First-principles data

Calculations on RbLiO (P4/nmm) with PET-OMat-S (machine-learned potential) yield a volume per atom of 18.2 Å³ per atom. When RbLiO (Pnma) is measured, the volume is 17.11 Å³/atom (diffraction).
Calculations on BaMgAu (P-6m2) with PBEsol yield a ΔE_f of -0.47 eV/atom.
Calculations on CaNiC2 (Amm2) with MACE-MPA-0 (machine-learned potential) yield a lowest optical phonon frequency at Γ (imaginary shown as negative) of 175.9 cm⁻¹.
With MACE-MPA-0 (machine-learned potential), we obtain for NaTlTeSe4 (Cm) (remark: without LO-TO splitting) a highest phonon wavenumber at q = 0 (without LO–TO splitting) of 207 cm⁻¹.
With HISS, we obtain for Re3Si (Pm-3n) a lowest optical phonon frequency at Γ (imaginary shown as negative) of -61.07 cm⁻¹.
Calculations on BSe (boron monoselenide) (R-3m) with PBEsol+D3(BJ) yield a lowest optical phonon frequency at Γ (imaginary shown as negative) of 126.4 cm⁻¹.
With PET-MAD-S 1.6 (machine-learned potential), we obtain for Mg2BeHg3Se3Te3 (Cm) an arithmetic mean of the Voigt and Reuss shear moduli of 16.74 GPa, an E_VRH of 44.55 GPa, a Poisson's ratio (Hill) of 0.330, a longitudinal acoustic velocity (polycrystalline average) of 3.301 km s⁻¹, a speed of sound (shear waves, polycrystal) of 1.661 km s⁻¹ and an elastic-constant Debye temperature T_D of 180.2 K.
Calculations on Ti3InO (Pm-3m) with PBEsol yield a volume per atom of 14.3 Å³ per atom.